Calculated properties

We ran vdW-DF3-opt2 on Bi2WO6 (space group Pca21) and found that its lattice constant a is 5.462 Å, its lattice constant b is 16.538 Å and its lattice constant c is 5.454 Å. Experimentally, Bi2WO6 (Pca21) has a = 5.434, b = 16.432, c = 5.456 Å (296 K, diffraction, on the paper's own axes).